Computed values

crystal, symmetry, functional, result, measured
InGa2Al3Sb2P4, P1, r²SCAN, mass per unit volume 4.080 g/cm3; mean nearest-neighbor separation 2.427 Å; lattice parameter a 7.012 Å; unit-cell parameter b 7.031 Å; unit cell dimension c 7.804 Å; mean interatomic distance between antimony and its 4 nearest neighbouring atoms 2.645 Å, -
Hg4Zn4SeSTe6, "Cm, no. 8", PBEsol, mass per unit volume 6.854 g/cm3; mean nearest-neighbor separation 2.618 Å; lattice parameter a 29.66 Å; unit-cell parameter b 4.353 Å; unit cell dimension c 7.529 Å; β (conventional cell) 104.7 deg, -
AuRu3Ir4Ca4, "P2/m, no. 10", r²SCAN, mass per unit volume 10.97 g/cm3; mean nearest-neighbor separation 2.764 Å; lattice parameter a 5.337 Å; unit-cell parameter b 5.419 Å; unit cell dimension c 7.490 Å; β (conventional cell) 92.93 deg, -
Ba3SrLa2O6, C2, r²SCAN, mass per unit volume 6.386 g/cm3; mean nearest-neighbor separation 2.533 Å; lattice parameter a 6.516 Å; unit-cell parameter b 11.37 Å; unit cell dimension c 6.507 Å; β (conventional cell) 109.6 deg, -
Ir10MoV, "Imm2, no. 44", r²SCAN, mass per unit volume 20.10 g/cm3; mean nearest-neighbor separation 2.684 Å; lattice parameter a 8.235 Å; unit-cell parameter b 8.729 Å; unit cell dimension c 4.756 Å; mean interatomic distance between molybdenum and its 12 nearest neighbouring atoms 2.732 Å, -
Cu6Se3SCl4, R3, r²SCAN, mass per unit volume 4.338 g/cm3; mean nearest-neighbor separation 2.257 Å; lattice parameter a 11.95 Å; unit cell dimension c 7.353 Å; mean interatomic distance between selenium and its 3 nearest neighbouring atoms 2.287 Å; mean interatomic distance between sulfur and its 3 nearest neighbouring atoms 2.151 Å, -
Mn2Cu2N, P4/mmm, r²SCAN, mass per unit volume 6.981 g/cm3; mean nearest-neighbor separation 2.113 Å; mean interatomic distance between copper and its 2 nearest neighbouring atoms 1.960 Å; mean interatomic distance between manganese and its 2 nearest neighbouring atoms 2.351 Å, -
W2Cu2O7, "P-1, no. 2", r²SCAN, mass per unit volume 7.505 g/cm3; mean nearest-neighbor separation 1.824 Å; lattice parameter a 6.018 Å; unit-cell parameter b 7.199 Å; unit cell dimension c 7.200 Å; mean interatomic distance between tungsten and its 4 nearest neighbouring atoms 1.849 Å, -
Au5Pd3Rh, "Imm2, no. 44", r²SCAN, mass per unit volume 15.99 g/cm3; mean nearest-neighbor separation 2.804 Å; lattice parameter a 3.947 Å; unit-cell parameter b 8.633 Å; unit cell dimension c 8.577 Å; mean interatomic distance between palladium and its 12 nearest neighbouring atoms 2.841 Å, -
Mo3RuGe4, R3, r²SCAN, mass per unit volume 9.341 g/cm3; mean nearest-neighbor separation 2.478 Å; lattice parameter a 7.002 Å; unit cell dimension c 8.533 Å; mean interatomic distance between ruthenium and its 13 nearest neighbouring atoms 2.829 Å; mean interatomic distance between molybdenum and its 13 nearest neighbouring atoms 2.828 Å, -
Sn2CdMg3O8, "Pm, no. 6", HSE06, mass per unit volume 5.654 g/cm3; mean nearest-neighbor separation 2.052 Å; lattice parameter a 5.264 Å; unit-cell parameter b 3.102 Å; unit cell dimension c 9.905 Å; β (conventional cell) 90.38 deg, -
orthorhombic copper metagermanate, "Pmma, no. 51", r²SCAN+D3(BJ), mass per unit volume 5.225 g/cm3; mean nearest-neighbor separation 1.792 Å; lattice parameter a 8.210 Å; unit-cell parameter b 2.944 Å; unit cell dimension c 4.843 Å; mean interatomic distance between germanium and its 4 nearest neighbouring atoms 1.764 Å, "density 5.1 g/cm³ (300 K), a = 4.81, b = 8.47, c = 2.941 Å (orthorhombic uniform (undistorted) phase, 300 K, Pbmm setting, diffraction, on the paper's own axes)"
Sn4Ge4TeSSe6, "Pm, no. 6", r²SCAN, mass per unit volume 5.504 g/cm3; mean nearest-neighbor separation 2.687 Å; lattice parameter a 7.690 Å; unit-cell parameter b 4.078 Å; unit cell dimension c 13.85 Å; β (conventional cell) 103.7 deg, -
AuAg2Na3C6, "C2/m, no. 12", HSE06, mass per unit volume 4.049 g/cm3; mean nearest-neighbor separation 1.808 Å; lattice parameter a 11.85 Å; unit-cell parameter b 5.349 Å; unit cell dimension c 7.526 Å; β (conventional cell) 107.9 deg, -
VTi3Zr2N8, "Cm, no. 8", r²SCAN, mass per unit volume 5.691 g/cm3; mean nearest-neighbor separation 2.015 Å; lattice parameter a 9.706 Å; unit-cell parameter b 2.959 Å; unit cell dimension c 9.936 Å; β (conventional cell) 90.23 deg, -
ZrMoTiSe3Te3, Cm, r²SCAN+rVV10, mass per unit volume 6.235 g/cm3; mean nearest-neighbor separation 2.642 Å; lattice parameter a 14.76 Å; unit-cell parameter b 3.634 Å; unit cell dimension c 9.027 Å; β (conventional cell) 109.9 deg, -
Y4Po3Te, "Pm-3m, no. 221", r²SCAN, mass per unit volume 7.391 g/cm3; mean nearest-neighbor separation 3.147 Å; lattice parameter a 6.295 Å; mean interatomic distance between polonium and its 6 nearest neighbouring atoms 3.147 Å; mean interatomic distance between tellurium and its 6 nearest neighbouring atoms 3.147 Å, -
W2VNbSi2C6, "Cm, no. 8", r²SCAN, mass per unit volume 7.428 g/cm3; mean nearest-neighbor separation 1.953 Å; lattice parameter a 17.61 Å; unit-cell parameter b 3.141 Å; unit cell dimension c 5.433 Å; β (conventional cell) 107.8 deg, -
Mg12Zn2AlGa, P4/mmm, PBEsol, mass per unit volume 2.693 g/cm3; mean nearest-neighbor separation 3.038 Å; lattice parameter a 6.087 Å; unit cell dimension c 8.637 Å; mean interatomic distance between aluminum and its 12 nearest neighbouring atoms 3.056 Å; mean interatomic distance between gallium and its 12 nearest neighbouring atoms 3.053 Å, -
Pd4Ni3Cu3Rh2, "I4/mmm, no. 139", PBEsol, mass per unit volume 10.91 g/cm3; mean nearest-neighbor separation 2.585 Å; lattice parameter a 3.763 Å; unit cell dimension c 21.45 Å; mean interatomic distance between nickel and its 12 nearest neighbouring atoms 2.617 Å; mean interatomic distance between copper and its 12 nearest neighbouring atoms 2.617 Å, -
Rh3PrB2, "P6/mmm, no. 191", PBEsol, mass per unit volume 10.04 g/cm3; mean nearest-neighbor separation 2.336 Å; mean interatomic distance between praseodymium and its 20 nearest neighbouring atoms 3.113 Å, -
Mg4HfZr3Ni8, I4/mmm, r²SCAN, mass per unit volume 7.069 g/cm3; mean nearest-neighbor separation 2.676 Å; lattice parameter a 8.866 Å; unit cell dimension c 6.090 Å; mean interatomic distance between zirconium and its 14 nearest neighbouring atoms 2.871 Å; mean interatomic distance between hafnium and its 14 nearest neighbouring atoms 2.856 Å, -
Ga2CuLiSe4, "I-42m, no. 121", PBEsol, mass per unit volume 4.977 g/cm3; mean nearest-neighbor separation 2.403 Å; lattice parameter a 5.525 Å; unit cell dimension c 11.49 Å; mean interatomic distance between gallium and its 4 nearest neighbouring atoms 2.434 Å, -
Pt2Pd4HfSc, "P-4m2, no. 115", r²SCAN, mass per unit volume 13.65 g/cm3; mean nearest-neighbor separation 2.805 Å; mean interatomic distance between platinum and its 12 nearest neighbouring atoms 2.817 Å; mean interatomic distance between palladium and its 12 nearest neighbouring atoms 2.817 Å, -